Computed values

compound & space group & system & measured & functional & remark & result \\
\hline
InBi & Fm-3m, no. 225 & - & - & DFT (PBEsol) & without LO-TO splitting & highest phonon wavenumber at q = 0 (without LO–TO splitting) 96 cm⁻¹ \\
LiOH & P4/nmm & -0.75% uniaxial strain along [100] & unstrained LiOH (P4/nmm): volume 9.08 Å³/atom (diffraction) & PBE+D3 & - & V/N 8.4 Å3/atom \\